First-principles data

With AM05, we obtain for NbRhBi (F4̄3m) a magnetic moment per atom of 0.00 μ_B/atom.
Calculations on CuB2O4 (C2/c) with r2SCAN (remark: not the ground state) yield a magnetic moment per atom of 0.14 μ_B/atom.
With BEEF-vdW, we obtain for inverse Heusler Fe₂CoGa a magnetic moment per atom of 1.40 μ_B/atom. In experiments on Fe2CoGa (L2_1, Fm-3m), the saturation moment per atom is 1.27 μB.
With HSE06, we obtain for Ni₄SnSiO₈ (F4̄3m) (at a pressure of 4 GPa) a magnetic moment per atom of 0.57 μ_B/atom.
Calculations on CrNb₂CN₂ (Immm) with rev-vdW-DF2 yield a magnetic moment per atom of 0.00 μ_B/atom.
With rMS-RPBEl, we obtain for manganese disulphide (R3̄m) a magnetic moment per atom of 1.00 μ_B/atom.
Calculations on Co₂RhNi₃Cd₆ (Immm) with LDA yield a magnetic moment per atom of 0.00 μ_B/atom.
With r2SCAN+rVV10, we obtain for Rb₂CrBr₄ (I4/mmm) (constrained to the Rb₂CrCl₄ lattice) a magnetic moment per atom of 0.57 μ_B/atom.
Calculations on MnPd₅ (P6̄2m) (sheared by +2.25% between the [11̄00] and [112̄0] axes) with HSE06 (remark: not the ground state) yield a magnetic moment per atom of 0.99 μ_B/atom.
Calculations on SrMn₂As₂ (P3̄m1) with r2SCAN (remark: not the ground state; doubtful: it relaxed to a cell whose proportions differ from the given one's by over 8%) yield a magnetic moment per atom of 1.98 μ_B/atom.
With PBEsol, we obtain for Co₄Pt (Immm) (constrained to the Co₄Ni lattice) a magnetic moment per atom of 1.32 μ_B/atom.
Calculations on NiCu2Pt (P4/mmm) (on the lattice of NiCu2In) with vdW-DF-C09 yield a magnetic moment per atom of 0.08 μ_B/atom.
Calculations on Cr₂Pt₃ (I4/mmm) (constrained to the V₂Pt₃ lattice) with r2SCAN+SOC (remark: doubtful) yield a magnetic moment per atom of 1.15 μ_B/atom.
With PBEsol, we obtain for YCo₄Ga (F4̄3m) (under uniaxial strain of -1% in the [001] direction) a magnetic moment per atom of 0.67 μ_B/atom. When unstrained YCo4Ga (alloy, P6/mmm) is measured, the saturation moment per atom is 0.7167 μB (4 K, magnetisation to 9 T).
With HSE06, we obtain for CeAgGe (P6₃mc) a magnetic moment per atom of 0.34 μ_B/atom.
Calculations on SrCo₂As₂ (I4/mmm) with PBEsol yield a magnetic moment per atom of 0.18 μ_B/atom.
Calculations on KRhF6 (R-3) with GAM yield a magnetic moment per atom of 0.25 μ_B/atom.
Calculations on LaBiTiAlO₆ (R3) with PBEsol yield a magnetic moment per atom of 0.05 μ_B/atom.
Calculations on CrWPt8Pd2 (Fmmm) with r2SCAN+rVV10 yield a magnetic moment per atom of 0.18 μ_B/atom.
Calculations on MnMgC₂O₆ (R3̄) with LDA+U yield a magnetic moment per atom of 0.50 μ_B/atom.
Calculations on NiFeSe₂ (P4̄m2) with LDA+SOC (remark: not the ground state) yield a magnetic moment per atom of 0.36 μ_B/atom.
Calculations on Cd₂Fe₃Si (R3̄m) with HSE06 yield a magnetic moment per atom of 1.40 μ_B/atom.
With r2SCAN+rVV10, we obtain for V₂SSe₂Te (P3m1) a magnetic moment per atom of 0.40 μ_B/atom.
Calculations on NaReCl6 (R-3) with PBEsol yield a magnetic moment per atom of 0.25 μ_B/atom.
Calculations on NbVMo₂Se₈ (Pmm2) with r2SCAN yield a magnetic moment per atom of 0.11 μ_B/atom.
Calculations on Ir2CoAl3 (P4/mmm) with optB88-vdW yield a magnetic moment per atom of 0.05 μ_B/atom.
Calculations on CaMnF₆ (R3̄m) with vdW-DF-C09 yield a magnetic moment per atom of 0.38 μ_B/atom.
With HISS, we obtain for Ir₂Ni (P3̄m1) a magnetic moment per atom of 0.37 μ_B/atom.
With r2SCAN+rVV10, we obtain for Cs2KCuF6 (Fm-3m) (-1.6% biaxial strain in the (111) plane) a magnetic moment per atom of 0.20 μ_B/atom.
With LDA, we obtain for L12 Fe₃Pt (biaxially strained by +2.4% in the (110) plane) a magnetic moment per atom of 2.07 μ_B/atom. In experiments on unstrained Fe3Pt (Cu3Au type, Pm-3m), the saturation moment per atom is 2.24 μB (0 K, ordered state).
Calculations on Mn₃Ir (Pm3̄m) with r2SCAN+SOC yield a magnetic moment per atom of 3.13 μ_B/atom.
With MS-PBEl, we obtain for LaMn₂AlGaB (P4mm) a magnetic moment per atom of 0.51 μ_B/atom.